{"formula": "CsPbBr3", "sg": "Pm-3m", "case": "on the lattice of CsPbI3", "xc": "r²SCAN", "hole mass (harmonic mean over directions) [m_e]": 0.303, "experiment": "unstrained CsPbBr3 (Pnma): hole mass 0.26 m_e (angle-resolved photoelectron spectroscopy)"}
{"formula": "La₂PbTiO₆", "sg": "R-3, #148", "case": "+3.6% biaxial strain in the (0001) plane, other dimensions held", "xc": "GGA-PBE", "hole mass (harmonic mean over directions) [m_e]": 1.716, "energy relative to the unstrained cell [meV/atom]": 31.36, "mean in-plane stress, positive in tension [GPa]": 8.556}
{"formula": "AlSc₂GaN₄", "sg": "C2/m, #12", "xc": "GGA-PBE", "hole mass (harmonic mean over directions) [m_e]": 0.601}
{"formula": "W₂SSe₃", "case": "2D slab, +1.6% uniaxial strain in its plane, at right angles to a shortest lattice vector", "xc": "TPSS", "hole mass (harmonic mean over directions) [m_e]": 0.443, "uniaxial stress, positive in tension [N/m]": 1.921}
{"formula": "NaAgLi₂H₈N₄", "sg": "C2, #5", "case": "+3.6% uniaxial strain along [001]", "xc": "vdW-DF2", "hole mass (harmonic mean over directions) [m_e]": 1.721}
{"formula": "SrCaZr2O6", "sg": "Cmmm", "xc": "GGA-PBEsol", "remark": "doubtful", "hole mass (harmonic mean over directions) [m_e]": 1.259}
{"formula": "V₂Mo₂O₁₁", "sg": "R-3m, #166", "case": "-0.5% uniaxial strain along [0001]", "xc": "r2SCAN+D3(BJ)-ATM", "remark": "doubtful", "hole mass (harmonic mean over directions) [m_e]": 2.076}
{"formula": "SiGe", "sg": "P2₁/m, #11", "case": "-1.2% biaxial strain in the (001) plane", "xc": "GGA-PBE", "hole mass (harmonic mean over directions) [m_e]": 0.145, "energy relative to the unstrained cell [meV/atom]": 3.558, "mean in-plane stress, positive in tension [GPa]": -2.163}
{"formula": "CuBiTeCl₂", "sg": "Cmcm, #63", "xc": "rev-vdW-DF2", "hole mass (harmonic mean over directions) [m_e]": 1.138}
{"formula": "Ga₂AlN₃", "sg": "P3m1, #156", "xc": "WC", "hole mass (harmonic mean over directions) [m_e]": 0.445}
{"formula": "SnSiO₄", "sg": "P2₁, #4", "xc": "LDA", "remark": "doubtful", "hole mass (harmonic mean over directions) [m_e]": 4.841}
{"formula": "CuCNTe", "sg": "R3m, #160", "xc": "PBE+D3", "hole mass (harmonic mean over directions) [m_e]": 0.328}
{"formula": "GaAl3As3Sb", "sg": "Ima2", "xc": "GGA-PBE", "hole mass (harmonic mean over directions) [m_e]": 0.190}
{"formula": "zinc-blende copper monobromide", "xc": "PBE+U", "hole mass (harmonic mean over directions) [m_e]": 0.599, "experiment": "hole mass 1.4 m_e (from emission band temperature shift, exciton-electron collision emission)"}
{"formula": "ScCu₂InO₄", "sg": "P312, #149", "xc": "GGA-PBE", "hole mass (harmonic mean over directions) [m_e]": 3.547}
{"formula": "Al₈Te₂Se₃S₃", "sg": "Cm, #8", "case": "-0.75% biaxial strain in the (100) plane", "xc": "rev-vdW-DF2", "hole mass (harmonic mean over directions) [m_e]": 0.379, "energy relative to the unstrained cell [meV/atom]": 0.969, "mean in-plane stress, positive in tension [GPa]": -0.801}